The (1 0 0) face of CoPt2Ni3 (space group #12) (6.4 Å film) was studied in DFT (PBE), where its magnetic moment equals 0.83 Bohr magnetons per atom. A (100)-oriented film of manganese phosphide (about 8 Å thick, with Te for the outermost P) was studied in DFT (PBE), where its magnetic moment equals 1.15 Bohr magnetons per atom. Within DFT (PBEsol), L10 PtFe (space group P4/mmm) is found to have a magnetic moment of 1.61 Bohr magnetons per atom. In experiments on it, the net moment is 1.7 μB/atom. Co3Si2 (space group P-6m2) was studied in r2SCAN+rVV10, where its magnetic moment equals 0.48 Bohr magnetons per atom.